{"formula": "C6H6N2O4S", "sg": "No. 9", "case": "+0.75% shear, axes [001] and [010]", "xc": "revM06", "calculated bandgap [eV]": 5.72}
{"formula": "As2Cu6La", "sg": "No. 123", "xc": "r2SCAN", "density of states within about 0.2 eV of the Fermi energy [states/eV per atom]": 0.326}
{"formula": "CS2TaV", "sg": "No. 156", "xc": "HSE06+D3(BJ)", "E_f [eV atom⁻¹]": -1.00}
{"formula": "TaTiMoPd", "sg": "P4mm", "case": "+1.5% shear strain between [100] and [001]", "xc": "PBEsol+DMFT", "largest paramagnetic-state d-shell local moment at long times [Bohr magnetons]": 0.108, "largest unscreened (instantaneous) d-shell local moment [Bohr magnetons]": 1.700, "mass enhancement factor": 1.083}
{"formula": "C5H3Cl2HgI2P", "sg": "No. 15", "xc": "HSE06+D3(BJ)", "calculated lowest direct band-gap energy E_dir [eV]": 3.146}
{"formula": "Bi2CN2O2", "sg": "No. 194", "xc": "r2SCAN", "remark": "doubtful", "electron band mass [m0]": 0.66}
{"formula": "C2Si2Y3", "sg": "No. 139", "xc": "SevenNet-l3i5 (machine-learned potential)", "GH [GPa]": 48.94, "modulus of elasticity (Hill average) [GPa]": 126.6, "second-order elastic constant C11 [GPa]": 159.8, "second-order elastic constant C12 [GPa]": 75.27, "second-order elastic constant C13 [GPa]": 63.75, "second-order elastic constant C33 [GPa]": 196.0}
{"formula": "BeTe5Zn4", "sg": "No. 82", "xc": "PBEsol", "K0 [GPa]": 52}
{"formula": "Mg2HgO3", "sg": "P2/m", "xc": "LDA", "E_f [eV atom⁻¹]": -2.02}
{"formula": "GeNiPtSi", "sg": "No. 99", "xc": "TM", "V/N [A^3/atom]": 13.5}
{"formula": "FeMn4Pt3", "sg": "No. 47", "xc": "PBEsol", "density of states within about 0.2 eV of the Fermi energy [states/eV per atom]": 0.791, "spin polarization near the Fermi level [%]": 48.63, "max. atomic spin moment ms [Bohr magnetons]": 3.604}
{"formula": "BFeY", "sg": "No. 129", "case": "under biaxial strain of +2% in the (001) plane", "xc": "r²SCAN+rVV10", "remark": "doubtful: it relaxed to a cell whose proportions differ from the given one's by over 8%", "V/N [A^3/atom]": 16.1}
{"formula": "Ge3Mo4W", "sg": "No. 140", "xc": "PBEsol", "density of states within about 0.4 eV of the Fermi energy [states/eV per atom]": 0.688}
{"formula": "Ca3CdS3Se3Zn2", "sg": "No. 8", "xc": "MACE-MPA-0 (machine-learned potential)", "GH [GPa]": 12.51, "modulus of elasticity (Hill average) [GPa]": 33.79, "isotropic Poisson ratio (VRH)": 0.351, "isotropic aggregate VP [km/s]": 3.913, "transverse wave speed cT in a polycrystalline solid [km/s]": 1.875, "Debye temperature ΘD from the average sound velocity [K]": 209.0}
{"formula": "In2MgN4Sn", "sg": "No. 25", "xc": "TM", "density of states within about 0.2 eV of the Fermi energy [states/eV per atom]": 0.037}
{"formula": "AgSn2Te3", "sg": "Immm", "xc": "PET-OMat-S (machine-learned potential)", "V/N [A^3/atom]": 29.7}
{"formula": "Br2Cl4Rb2S", "sg": "No. 139", "xc": "PBEsol", "second-order elastic constant C13 [GPa]": 10.50, "second-order elastic constant C33 [GPa]": 20.29, "second-order elastic constant C44 [GPa]": 9.79, "isotropic Poisson ratio (VRH)": 0.263, "isotropic aggregate VP [km/s]": 2.711, "transverse wave speed cT in a polycrystalline solid [km/s]": 1.537}
{"formula": "SeSn3Te2", "sg": "No. 164", "xc": "r²SCAN+rVV10", "density ρ [g/cc]": 6.355, "mean nearest-neighbour (NN) spacing [Å]": 3.088, "lattice parameter a [Å]": 4.402, "lattice constant c [Å]": 10.75, "mean radius of the first coordination shell around the tin site [Å]": 3.102}
{"formula": "C2Fe2Y", "sg": "No. 139", "xc": "WC", "calculated bandgap [eV]": 0.00}
{"formula": "PbCdSe2", "sg": "P63mc", "case": "-4.5% uniaxial strain along [11-20]", "xc": "GLLB-SC", "electron band mass [m0]": 0.30}
{"formula": "BaSe3Ti", "sg": "No. 194", "xc": "HSE06", "remark": "doubtful: it includes the strain energy of another functional's geometry", "E_f [eV atom⁻¹]": -1.69}
{"formula": "C6H2B2F2Se4", "sg": "No. 2", "xc": "r²SCAN+D3(BJ)-ATM", "E_f [eV atom⁻¹]": -0.43}
{"formula": "LaTaO4", "sg": "I41/a", "case": "at 5 GPa", "xc": "PBEsol", "V/N [A^3/atom]": 13.2, "lab value": "LaTaO4 (Cmc21) at ambient pressure: volume 13.72 Å³/atom (diffraction)"}
{"formula": "CHf2Rh6", "sg": "No. 225", "xc": "PET-OMat-S (machine-learned potential)", "lowest optical-branch frequency at the BZ center (negative for an imaginary mode) [1/cm]": 91.21}
{"formula": "ordered CGe0.5Si0.5", "sg": "No. 160", "case": "external pressure of 4 GPa", "xc": "GFN1-xTB (tight binding)", "density of states within about 0.2 eV of the Fermi energy [states/eV per atom]": 0.310}
{"formula": "Al3AsSb2", "sg": "No. 8", "xc": "PBEsol", "density of states within about 0.2 eV of the Fermi energy [states/eV per atom]": 0.479}
{"formula": "Ge4Ir2NiPt", "sg": "No. 6", "xc": "PET-OMat-S (machine-learned potential)", "lowest optical-branch frequency at the BZ center (negative for an imaginary mode) [1/cm]": 66.65}
{"formula": "Cu3W13", "sg": "No. 38", "xc": "HISS", "density of states within about 0.4 eV of the Fermi energy [states/eV per atom]": 0.446}
{"formula": "AlCo2Cu2GaRu2", "sg": "No. 99", "xc": "r2SCAN", "calculated bandgap [eV]": 0.00}
{"formula": "CoCuIrTi", "sg": "No. 216", "xc": "PBEsol+SOC", "total magnetic moment per atom [μB/atom]": 0.14}
{"formula": "Bi2CdKMgNa", "sg": "No. 25", "xc": "MACE-MPA-0 (machine-learned potential)", "GH [GPa]": 7.55, "modulus of elasticity (Hill average) [GPa]": 19.15, "isotropic Poisson ratio (VRH)": 0.268, "isotropic aggregate VP [km/s]": 2.135, "transverse wave speed cT in a polycrystalline solid [km/s]": 1.203, "Debye temperature ΘD from the average sound velocity [K]": 124.6}
{"formula": "GeLi2PbS3Se", "sg": "No. 8", "xc": "WC", "electron band mass [m0]": 0.37}